Calculated properties

alpha-C$_2$SiTi$_3$, point defect Nb$_\text{Si}$, substitution level 1/8; r²SCAN+D3(BJ); ΔE$_{sub}$: 2.1 eV
BaKSb [F-43m]; LAK (remark: doubtful: it includes the strain energy of another functional's geometry); formation energy from the elements: -0.9 eV/atom
InSb (indium antimonide); B1WC; calculated electronic band gap: 0.3 eV; vs expt.: band gap = 0.24 eV (zinc blende)
Ba$_5$Sr$_4$(1 0 0) surface [I4/mmm], t$_{film}$ = 14.3 Å; PET-MAD-S 1.6 (machine-learned potential); surface formation energy: 0.3 J/m²